* monoclinic Cd$_2$SnGeP$_2$Bi$_2$ in No. 5: HSE06 hybrid DFT calculated E$_g$ 0.00 eV
* Pd3In2 in Fddd: DFT (PBEsol) volume per atom 17.1 Å^3/atom
* VCu3 in P63/mmc: r2SCAN meta-GGA (remark: not the ground state) density of states N(E) averaged over approximately E$_F$ ± 0.2 eV 0.873 states/eV per atom, spin polarization ratio near the Fermi energy 41.58 %, largest single-site spin moment (m$_{max}$) 2.039 μ_B, energy per atom referenced to the P4/mmm structure 100.0 meV/atom
* tetragonal HgNiC$_4$N$_4$S$_4$ in No. 82: MS-B86bl magnetic moment per atom 0.14 Bohr magnetons per atom
* C15 CaPt$_2$ in No. 227: MACE-MPA-0 (machine-learned potential) frequency of the lowest Γ-point optical mode (negative values denote imaginary frequencies) 72.18 cm^-1
* trigonal SrNa$_2$S$_2$ in No. 164: DFT (PBEsol) (remark: doubtful) orientationally averaged effective hole mass (harmonic average) 1.610 m_0
* FeCo2Sn in P4/mmm, -1.6% biaxial strain in the (001) plane: MACE-MPA-0 (machine-learned potential) volume per atom 13.2 Å^3/atom
* tetragonal calcium carbide (CaC$_2$) in No. 139, under biaxial strain of -3.6% in the (110) plane: WC (remark: doubtful) CBM effective mass 0.39 m_0
* rhombohedral Ti$_2$InN in No. 160: DFT (PBEsol) enthalpy of formation -1.21 eV per atom
* triclinic C$_4$H$_5$IN$_2$O in No. 2: GLLB-SC calculated E$_g$^dir 5.455 eV
* tetragonal Ni$_9$ZnSi$_2$ in No. 123: PET-OMat-S (machine-learned potential) (remark: without LO-TO splitting) ω$_{max}$(Γ) 314 cm^-1
* monoclinic Mn$_3$Mg$_3$Se$_2$Te$_4$ in No. 8: DFT (PBEsol) average Mn-site bond length (4 nearest neighbors) 2.623 Å
* monoclinic C$_2$N$_2$S$_4$ in No. 14: PET-MAD-S 1.6+D3(BJ) (machine-learned potential) volume per atom 21.2 Å^3/atom
* orthorhombic Rh$_4$AgCu in No. 38: PBEsol+DMFT largest persistent d-electron local moment in the paramagnet 0.245 μ_B, max. instantaneous d moment 1.296 μ_B, m*/m$_{band}$ 1.297
* Mn4SSe2Te in Pmm2, at 2 GPa: r2SCAN meta-GGA a-axis lattice constant 4.177 Å, b lattice parameter 8.417 Å, c 5.818 Å, D$_{calc}$ 4.363 g/cm3, average nearest-neighbor distance 2.502 Å, average Mn-site bond length (4 nearest neighbors) 2.557 Å
* tetragonal Ba$_2$Cu$_2$AsSbF$_2$ in No. 99, under biaxial strain of -2.4% in the (001) plane: r2SCAN meta-GGA a-axis lattice constant 4.222 Å, c 9.578 Å, D$_{calc}$ 6.189 g/cm3, average nearest-neighbor distance 2.545 Å, shortest bond length from F to its first coordination sphere 2.608 Å, longest F–neighbour distance in the first coordination sphere 2.654 Å
* W4PdGaS8 in F-43m: DFT (PBEsol) (remark: doubtful: the average over energy may be far from the value at the Fermi level itself, and can even change the other way) density of states N(E) averaged over approximately E$_F$ ± 0.4 eV 0.451 states/eV per atom
* NiCoSn4 in I422: DFT (PBEsol) D$_{calc}$ 9.117 g/cm3, average nearest-neighbor distance 2.715 Å, a-axis lattice constant 6.303 Å, c 5.432 Å, average Ni-site bond length (10 nearest neighbors) 2.715 Å
* YHf3N4 in P63/mmc: HSE06 hybrid DFT elastic modulus C$_{33}$ 465.0 GPa, elastic modulus C$_{44}$ 174.4 GPa, polycrystalline Poisson's ratio ν (Hill average) 0.222, longitudinal wave velocity of the polycrystalline aggregate 6.375 km s⁻¹, transverse acoustic velocity v$_T$ in polycrystalline form 3.813 km s⁻¹, Debye temperature from elastic constants 546.1 K
* hexagonal CeTeF in No. 194: DFT (PBEsol) D$_{calc}$ 7.161 g/cm3, average nearest-neighbor distance 2.692 Å, a-axis lattice constant 4.164 Å, c 8.854 Å, average Te-site bond length (12 nearest neighbors) 3.268 Å
* monoclinic Pd$_2$AlSn in No. 14, uniaxially strained by -0.8% along [001]: r2SCAN meta-GGA a-axis lattice constant 7.058 Å, b lattice parameter 6.630 Å, c 5.924 Å, D$_{calc}$ 8.591 g/cm3, average nearest-neighbor distance 2.558 Å, shortest bond length from Al to its first coordination sphere 2.512 Å
* tetragonal CsPb$_2$F$_5$ in No. 139: r²SCAN+rVV10 CBM effective mass 0.42 m_0
* tetragonal TiNbSb in No. 129: AM05 (remark: doubtful: it includes the strain energy of another functional's geometry) enthalpy of formation -0.37 eV per atom
* monoclinic ordered Ta$_{1.5}$Nb$_{0.5}$O$_5$ in No. 8, under biaxial strain of -0.8% in the (001) plane: PET-OMat-S+D3(BJ) (machine-learned potential) strain energy per atom 2.570 meV/atom, mean in-plane stress σ$_∥$ (positive = tensile) -3.551 GPa
* alpha-gadolinium: HSE06 hybrid DFT magnetic moment per atom 7.83 Bohr magnetons per atom [experiment: saturation moment per atom = 7.63 μB (low-temperature saturation magnetization)]
* monoclinic K$_6$Fe$_2$O$_5$ in No. 8: SOGGA largest single-site spin moment (m$_{max}$) 3.232 μ_B
* TaNbSe in I4mm: mTASK calculated E$_g$ 0.00 eV
* PtAu4Ag4 in I4/mmm: vdW-DF3-opt2 density of states N(E) averaged over approximately E$_F$ ± 0.2 eV 0.287 states/eV per atom
* tetragonal In$_4$Al$_2$Sb$_3$As$_3$ in No. 115: GAM enthalpy of formation 0.07 eV per atom
* trigonal ordered MoSe$_{0.25}$Te$_{1.75}$ in No. 156, under biaxial strain of -2.4% in the (0001) plane: rev-vdW-DF2 (remark: doubtful: two programs disagree under rev-vdW-DF2) orientationally averaged effective hole mass (harmonic average) 1.042 m_0
* Mg2YBiO6 in R3: SevenNet-l3i5 (machine-learned potential) G$_{VRH}$ 62.92 GPa, VRH Young's modulus 160.9 GPa, elastic modulus C$_{11}$ 217.3 GPa, elastic modulus C$_{12}$ 95.88 GPa, elastic modulus C$_{13}$ 73.73 GPa, elastic modulus C$_{33}$ 180.1 GPa
* Bi2Si3O9 in P63/m: HLE17 orientationally averaged effective hole mass (harmonic average) 2.363 m_0